Calculated properties

Ba2LaYSe4 (P2/m), neutral Y-on-Ba antisite (site 1 of 2), 32-atom cell, from the pure elements; r²SCAN; formation enthalpy 1.73 eV
stannite-type CuMn2InSe4, V_Mn^{0}, calculated in a cell of 32 atoms; PBEsol+DMFT; largest screened d-shell local moment in the paramagnetic phase 4.773 μ_B; maximum equal-time d-shell moment 4.799 μ_B
Sc5Ge2Te2 (Cmce), V_Sc^{0} (14-fold site), calculated in a cell of 36 atoms; r2SCAN+D3(BJ); DOS near EF (about ±0.4 eV) 0.720 states/eV per atom
MoSSe, P_Se in a sheet, site fraction 1/12; HISS; ionization potential 6.16 eV
LaIr2Al3 (Cmcm), (110) surface, 6.2 Å film; N12; work function 3.12 eV
WVS3Se (P3m1), Sb_S (site 1 of 6), site fraction 1/18; PBEsol+DMFT; largest screened d-shell local moment in the paramagnetic phase 0.543 μ_B; maximum equal-time d-shell moment 1.860 μ_B
RaMnTeO6 (P312), Ra_i^{0}, 27-atom supercell, referenced to the pure elements; PBEsol; formation enthalpy -0.13 eV
Mg2Au2Ag(100) surface (P4/mbm), 11.2 Å thin film; r2SCAN+SOC; work function 3.93 eV
Y2InGaAl3N7 (Cm); PET-MAD-S 1.6 (machine-learned potential); K0 157 GPa
MgCdZnSe3 (Cm), V_Se^{0} (next to 1 Cd, 1 Mg and 2 Zn), calculated in a cell of 36 atoms; evGW@r2SCAN; calculated largest gap near EF 3.051 eV; calculated gap between the highest occupied and lowest unoccupied levels 3.051 eV
stannite-type Cu2CdSnTe4, Zn_Cd, site fraction 1/4; r²SCAN; unit-cell edge length a 6.224 Å; c 12.33 Å; average distance from the impurity site to the 4 nearest atoms 2.691 Å; relative change in volume per atom -1.300 %
Hf3Ge2 (P4/mbm), W substituting for Ge, 1 in 12; r²SCAN; DOS near EF (about ±0.4 eV) 0.581 states/eV per atom
Ca3Cu2Mn2As4 (P-3m1), Bi_As (3-fold site), site fraction 1/12; r²SCAN; unit-cell edge length a 4.221 Å; c 15.02 Å; average distance from the impurity site to the 3 nearest atoms 2.601 Å; relative change in volume per atom 2.482 %
ordered MgIn0.75Ga0.25(110) surface (P4/mmm), 9.1 Å thin film; LDA; work function 4.15 eV
TaSn2 (P3_112), V_Sn^{0}, 27-atom supercell, Ta-rich conditions; HSE06 (remark: doubtful: it includes the strain energy of another functional's geometry); formation enthalpy 1.09 eV
Pb4SnS5 (C2/m), (010) surface, 6.2 Å film; r²SCAN; calculated band gap 0.00 eV; vs expt.: bulk Pb0.8Sn0.2S (alloy, Pnma): band gap = 1.22 eV (295 K, diffuse reflectance)
ordered In0.8Al0.2P0.8Sb0.2(11-20) surface (Cm), 6.3 Å thin film; HLE17; EA 5.05 eV
chalcopyrite silver aluminium selenide, Pb_Al, site fraction 1/10; r2SCAN+rVV10; substitutional energy 2.35 eV
Ca2PbBr6(10-10) surface (P-31m), 18.9 Å thin film; LDA (remark: doubtful: it includes the strain energy of another functional's geometry); surface energy γ 0.44 J/m^2
Ir7Al (Fm-3m), V_Al^{0}, 32-atom supercell, Al-rich conditions; HSE06 (remark: doubtful: it includes the strain energy of another functional's geometry); formation enthalpy 3.99 eV
Cr3Ge (Pm-3n), Al substituting for Ge, 1 in 8; r²SCAN; unit-cell edge length a 4.548 Å; average distance from the impurity site to the 12 nearest atoms 2.545 Å; relative change in volume per atom 0.115 %
KNaSmTaO5 (P4/nmm), Cd substituting for Na, 1 in 4; PBEsol; calculated largest gap near EF 0.899 eV; calculated gap between the highest occupied and lowest unoccupied levels 0.000 eV
B8 barium oxide(10-10) surface, 6.5 Å thin film; r²SCAN; calculated band gap 1.42 eV; vs expt.: bulk BaO (Fm-3m): band gap = 4.2 eV (single crystal)
Cd4Hg2SSe5 (R3); PBEsol; calculated gap between the highest occupied and lowest unoccupied levels 0.048 eV